Computed values

YNiC2 (Amm2), -3% equibiaxial strain in (001); PBEsol; mean atomic volume: 11.4 Å³/atom
ordered In0.75Ga0.25Se0.75S0.25 (P3m1); r2SCAN+D3(BJ); hole effective mass (harmonic mean over directions): 0.283 m0
BiTaCl8 (P2); LDA (remark: doubtful: it includes the strain energy of another functional's geometry); ΔHf: -1.35 eV/atom
FePt2Ni (P3m1); r²SCAN; mean density of states in a window of roughly ±0.2 eV centred on EF: 0.933 states/eV per atom; ⟨vF⟩: 3.630 10⁵ m/s; spin polarization near EF: -59.27 %; largest on-site spin moment: 3.095 μ_B
MgSiN2 (P3m1), +1% equibiaxial strain in (0001); RPBE; lowest Γ-point phonon frequency excluding acoustic modes (imaginary reported as negative): 212.2 cm⁻¹
ordered Hf0.5Zr0.5N (P-6m2), +1.6% equibiaxial strain in (0001); TPSS (remark: doubtful); ⟨vF⟩: 4.807 10⁵ m/s
AuAg3 (Cmmm), [001] axis strained uniaxially by +1.5%; rSCAN (remark: doubtful); ⟨vF⟩: 11.78 10⁵ m/s
Ti2ZrSnO8 (I-4), -1.2% uniaxial strain along [001]; PBEsol; average strain perpendicular to the loading direction: 0.247 %
SrMgF4 (Pmn2_1); PET-MAD-S 1.6 (machine-learned potential); ΔHf: -3.91 eV/atom
WMo5C6 (Amm2), -1.5% uniaxial strain along [001], other dimensions held; PBE; mean density of states in a window of roughly ±0.4 eV centred on EF: 0.208 states/eV per atom
rutile-type WO2, -1% equibiaxial strain in (110); r2SCAN+SOC; mean density of states in a window of roughly ±0.2 eV centred on EF: 0.217 states/eV per atom
TiSnS2Se2 (P3m1); PBEsol (remark: doubtful: it includes the strain energy of another functional's geometry); ΔHf: -0.78 eV/atom
Pb2ZnO3 (P4mm); LDA (remark: doubtful: it includes the strain energy of another functional's geometry); ΔHf: -1.25 eV/atom
TiReTe4 (P-6m2), at 1.5 GPa; r2SCAN+rVV10; mean density of states in a window of roughly ±0.2 eV centred on EF: 0.664 states/eV per atom
MnPdCoPt5 (Pmm2), using the MnPdCoNi5 cell parameters; PW91; theoretical energy band gap: 0.00 eV
ordered Mg0.6Zn0.4O (I4/mmm); PBE+D3(BJ); electron band mass: 0.28 m0
ordered InGa0.5Al0.5O3 (Cm), [010] axis strained uniaxially by +0.75%; PBE+D3; theoretical energy band gap: 1.97 eV
NaMgAlS3 (C2/c); PBEsol; theoretical Eg^dir: 2.027 eV
AlIn (P4/mmm), +3% uniaxial strain along [001]; PET-OMat-S (machine-learned potential) (remark: doubtful: it relaxed to a cell whose proportions differ from the given one's by over 8%; without LO-TO splitting); maximum zone-center phonon frequency (no LO-TO splitting): 166 cm⁻¹
YNiP (P6_3/mmc); PBE; mean atomic volume: 16.9 Å³/atom
ordered Ba0.5Ca0.5HfO3 (Pmm2), at 6 GPa; PBEsol; mean atomic volume: 13.5 Å³/atom
beta-InSe; rev-vdW-DF2; mean atomic volume: 30.1 Å³/atom
GeSi5 (P3m1), +0.75% biaxial strain in the (0001) plane; PBEsol; perpendicular strain ε⊥ along the (0001) normal: -0.321 %
TaWN2 (Pmm2), (100)-plane biaxial strain: +3%, cell clamped out of plane; PBE; mean nearest-neighbor separation: 2.253 Å; shortest W–neighbor distance in the first coordination shell: 2.248 Å; longest W–neighbour distance in the first coordination sphere: 2.259 Å
ordered Hf0.5Ti0.5Ge (Amm2); SCAN; mean density of states in a window of roughly ±0.2 eV centred on EF: 0.396 states/eV per atom; ⟨vF⟩: 4.436 10⁵ m/s
Ca4Mn6WO16 (Fmm2); PBE+U; mean atomic volume: 16.2 Å³/atom
NbRuCuAl (Pmmm), +2.4% equibiaxial strain in (001); PBEsol (remark: doubtful); mean in-plane stress (negative in compression): 9.054 GPa
Li8WO6 (R-3); PBEsol; lattice constant a: 5.370 Å; length of lattice vector c: 15.30 Å; calculated density: 4.372 g/cm³; mean nearest-neighbor separation: 1.913 Å
ThCr2Si2-type BaNi2As2, [110] axis strained uniaxially by +1.2%; PBEsol; mean density of states in a window of roughly ±0.2 eV centred on EF: 0.743 states/eV per atom; strain-induced change in total energy: 0.360 meV atom⁻¹; σ (uniaxial, tension positive): 0.554 GPa
β-Sn3N4; MACE-MPA-0 (machine-learned potential); mean atomic volume: 17.1 Å³/atom
Nd2Cr17B3 (R-3m); PBE; mean atomic volume: 13.2 Å³/atom
beta-PbO2, [110] axis strained uniaxially by +0.8%; PBE; mean atomic volume: 14.9 Å³/atom; vs lab value: unstrained PbO2 (P42/mnm): volume 13.88 Å³/atom (diffraction)